First-principles data

| compound | space group | system | method | computed E_gap [eV] | measured |
|---|---|---|---|---|---|
| NiCu2Al | P4/mmm | with the lattice vectors of TiCu2Al | DFT (LDA) | 0.00 | - |
| InVO2 | R-3m | - | DFT-HSE06 | 0.00 | - |
| half-Heusler ZrRhSb | - | biaxial ε_∥ = +1.5%, (110) plane | DFT-PBEsol | 1.05 | - |
| rock-salt cadmium monoxide | - | - | r2SCAN+rVV10 | 0.00 | band gap = 0.84 eV (100 K, thermoreflectance) |